Pt2Co2GeSi3 [Pm] / DFT-r2SCAN / shortest distance from Si to its first shell of neighbours: 2.265 Å / longest distance from Si to its first shell of neighbours: 2.763 Å
NaLi4CrO4 (sodium lithium chromium oxide) [Pmmn] / PBE+U / magnetic moment: 0.30 μB/atom
BaYLiTe3 (barium yttrium lithium telluride) [P21/m] / B1WC / calculated smallest direct gap: 1.676 eV
C10H12P2O4 [P-1] / r2SCAN+D3(BJ) / calculated smallest direct gap: 3.945 eV
CrBi3Se6S2 [C2/m] / PBEsol+DMFT / largest lasting moment of a d shell in the paramagnet: 2.838 μB / largest instantaneous moment of a d shell: 3.170 μB
CB4Cl6O [R3m] / r2SCAN+D3(BJ) / volume: 21.3 Å³/atom [expt.: volume = 22.69 Å³/atom (292 K, diffraction)]
Ta2Ir5Co intermetallic [Amm2] / optB88-vdW / density of states within about 0.2 eV of the Fermi level: 0.481 states/eV per atom
C24H12 (coronene) [P21/c], under an applied pressure of 2 GPa / rVV10 (remark: doubtful: the cell may not be fully relaxed; without LO-TO splitting) / highest zone-center phonon: 3167 cm-1
LiBiO3 [R3c], on the lattice of LiNbO3 / DFT-PBEsol (remark: doubtful) / mean electronic relative permittivity: 6.345 / long-wavelength refractive index (mean over directions): 2.519
Mo5Ge3 (molybdenum germanide) [I4/mcm], -1.5% axial strain in the [110] direction / DFT-r2SCAN / calculated band gap: 0.00 eV [expt.: unstrained Mo5Ge3 (I4/mcm): band gap = 0 eV (metallic, no gap)]
C14H10Cl4FeO2S7 [P-1], under an applied pressure of 4 GPa / r2SCAN+rVV10 (remark: doubtful: the cell isn't fully relaxed) / magnetic moment: 0.13 μB/atom
Ga2AlAs3 (gallium aluminum arsenide) [I-4m2], +2.4% (001) biaxial strain, out-of-plane dimension fixed / MS2 / energy relative to the unstrained cell: 13.57 meV/atom / mean in-plane stress, positive in tension: 3.701 GPa
Sr4N2HCl [R-3m] / DFT-r2SCAN / formation energy: -1.24 eV/atom
C12H12O4 [C2/m], at 3 GPa / rVV10 (remark: without LO-TO splitting) / highest zone-center phonon: 3152 cm-1
NaAgTa2N4 (sodium silver tantalum nitride) [P1], under an applied pressure of 2 GPa / DFT-HSE06 / calculated smallest direct gap: 2.919 eV
Ti5Al3 [I4/mcm] / PET-OMat-S (machine-learned potential) / elastic constant C44: 19.10 GPa / Poisson's ratio (Hill average): 0.335 / longitudinal speed of sound in a polycrystal: 6.406 km/s / transverse speed of sound in a polycrystal: 3.191 km/s / elastic Debye temperature: 415.8 K
CrAsSe [Pca21], spin-parallel state / M06-SX / calculated band gap: 1.70 eV
MgHf3Ir2NiIn2 [Amm2] / DFT-r2SCAN / elastic Debye temperature: 275.1 K
Ag2CdGeS2Se2 [Fmm2] / DFT-PBEsol / bulk modulus: 61 GPa
C6H8O4 [P1], at 4 GPa / DFT (LDA) / calculated band gap: 2.91 eV
HfTiAsP [P63mc] / PET-MAD-S 1.6 (machine-learned potential) (remark: without LO-TO splitting) / highest zone-center phonon: 394 cm-1
Au6Cd intermetallic [R-3] / PET-MAD-S 1.6 (machine-learned potential) / volume: 18.3 Å³/atom
W3VMn8 intermetallic [P3m1], (0001) in-plane biaxial strain of +1.2% / DFT-r2SCAN / lattice constant a: 4.722 Å / lattice constant c: 7.561 Å / density: 11.85 g/cm³ / mean distance to the nearest neighbour: 2.429 Å / shortest distance from Mn to its first shell of neighbours: 2.260 Å / longest distance from Mn to its first shell of neighbours: 2.760 Å
CrWTiHf2N5 [Imm2] / BEEF-vdW / magnetic moment: 0.18 μB/atom
BaCdAsF [P4/nmm] / MN15-L / hole mass (harmonic mean over directions): 0.427 m_e
Y4Ir3Au intermetallic [P4/mmm] / r2SCAN-L (remark: doubtful) / density of states within about 0.2 eV of the Fermi level: 0.467 states/eV per atom
Y3NiZn2Al3 intermetallic [P-62m], +2% axial strain in the [0001] direction / DFT-HSE06 / calculated band gap: 0.00 eV
Pb2CdSeO6 [Fm-3m] / SCAN / formation energy: -1.00 eV/atom
RaTiSeO6 [P312], under an applied pressure of 6 GPa / HSEsol / calculated smallest direct gap: 3.284 eV
NaLiBeGeSe4 [I-4], -0.5% axial strain in the [001] direction / SCAN0 / calculated band gap: 3.94 eV
ordered Sn1.5Si1.5C2 [Imm2] / DFT-r2SCAN / calculated band gap: 0.00 eV
Pb2SnS3 (lead tin sulfide) [Pmmn], (001) in-plane biaxial strain of -0.5% / DFT-HSE06 / lattice constant a: 4.161 Å / lattice constant b: 12.47 Å / lattice constant c: 6.120 Å / density: 6.580 g/cm³ / mean distance to the nearest neighbour: 2.725 Å / shortest distance from Pb to its first shell of neighbours: 2.793 Å